First-principles data

Formula  Space group  System  Theory  Calculated energy gap [eV]  lab value
RhIn3  P42/mnm  at 4 GPa  DFT-PBEsol  0.00  -
La8Sb3As2S3  C2/m  -0.5% uniaxial strain along [001]  optB88-vdW  0.00  -
CdPb4S4Se  R3m  +2.25% uniaxial strain along [11-20], other dimensions held  DFT-HSE06  1.08  -
CH8N4O4S  P-1  -  HSEsol  7.00  -
ilmenite-type CaSnO3  -  +1.5% shear strain between [0001] and [1-100]  DFT-HSE06  4.81  unstrained CaSnO3 (R-3): band gap 4.4 eV (powder, optical absorption)
Ca4ZnO5  I4  +1.5% biaxial strain in the (001) plane  DFT-PBEsol  3.07  -
Ni3Sn4  C2/m  -1.2% uniaxial strain along [100]  HSEsol  0.00  unstrained Ni3Sn4 (C2/m): band gap 0 eV (metallic, no gap)
Ni2Mo2Si3Ge  P4mm  -  DFT-r2SCAN  0.00  -
Al6Si5  R-3c  -1% uniaxial strain along [0001]  DFT-HSE06  1.08  -
SnPtO4  I4_1md  -  DFT-PBEsol  0.69  -
Ga3B5N7P  P3m1  -  DFT-r2SCAN  0.74  -
K5HF4  R-3m  -  HLE17  5.07  -
Cu2HgGeSeTe3  Cm  -  rev-vdW-DF2  0.00  -
Y2SnTe4  Cm  at 1.5 GPa  TASK  1.15  -
CaNbB4  P6/mmm  -  HSE03  0.00  -
Cu2MoO4  Fd-3m  -  DFT-PBEsol  0.90  -